DFT results

crystal & space group & case & functional & lattice parameter a [Å] & unit-cell parameter c [Å] & ρ [g/cm3] & mean nearest-neighbour distance [Å] & shortest Sn–X distance (X in the first shell) [Å] & longest Sn–neighbour distance in the first coordination sphere [Å] & measured \\
\hline
rutile SnO2 & P42/mnm & -1.5% biaxial strain in the (001) plane & GGA-PBEsol & 4.701 & 3.253 & 6.961 & 2.038 & 2.038 & 2.074 & unstrained SnO2 (P42/mnm): a = 4.72, c = 3.18 Å (powder, room-temperature XRD); unstrained SnO2 (cassiterite, P42/mnm): density = 6.9 g/cm³ (specific gravity) \\